Computed values

With r2SCAN, we obtain for AcAs$_4$K$_2$LaLi$_4$ [C2/m, #12] ((001)-plane biaxial strain: -0.5%) (remark: without LO-TO splitting) a highest Γ-point phonon frequency of 385 1/cm.
Measurements on unstrained CdTe (F-43m) find a highest zone-centre phonon of 141 cm⁻¹ (Raman scattering). With Stillinger-Weber (force field), we obtain for cinnabar CdTe [P3121] (+2.4% biaxial strain in the (10-10) plane, other dimensions held) (remark: without LO-TO splitting) a highest Γ-point phonon frequency of 137 1/cm.
With PET-OMAD-S (machine-learned potential), we obtain for Al$_4$As$_3$In$_2$P$_3$ [P3m1, #156] ((0001)-plane biaxial strain: +1%) (remark: without LO-TO splitting) a highest Γ-point phonon frequency of 441 1/cm.
With LDA, we obtain for SeTe2 [P1] (remark: without LO-TO splitting) a highest Γ-point phonon frequency of 160 1/cm.
Calculations on AlGa$_5$InP$_7$ [R3m, #160] (using the InGa$_5$AlAs$_7$ cell parameters) with PET-MAD-S 1.6 (machine-learned potential) (remark: without LO-TO splitting) yield a highest Γ-point phonon frequency of 411 1/cm.
With PBEsol, we obtain for palmierite-type O$_8$Sr$_3$V$_2$ ((10$\bar{1}$0)-plane biaxial strain: +1.5%) (remark: without LO-TO splitting) a highest Γ-point phonon frequency of 874 1/cm.
Calculations on P$_2$TaV [P$\bar{3}$m1, #164] with r2SCAN (remark: without LO-TO splitting) yield a highest Γ-point phonon frequency of 415 1/cm.
With PET-OMat-S (machine-learned potential), we obtain for CNb$_2$Zn [P6$_3$/mmc, #194] ((10$\bar{1}$0)-plane biaxial strain: -1%) (remark: without LO-TO splitting) a highest Γ-point phonon frequency of 655 1/cm.
With PET-MAD-S 1.6 (machine-learned potential), we obtain for ordered In$_{0.4}$Ga$_{0.6}$Sb [R3m, #160] (remark: without LO-TO splitting) a highest Γ-point phonon frequency of 214 1/cm.
With LDA, we obtain for PNO [Cc] (remark: without LO-TO splitting) a highest Γ-point phonon frequency of 1257 1/cm.
With vdW-DF-C09, we obtain for Br$_6$Ge$_2$Sr [C2/m, #12] (remark: without LO-TO splitting) a highest Γ-point phonon frequency of 193 1/cm.
Calculations on stannite Cu$_2$SiTe$_4$Zn with optB88-vdW (remark: without LO-TO splitting) yield a highest Γ-point phonon frequency of 324 1/cm.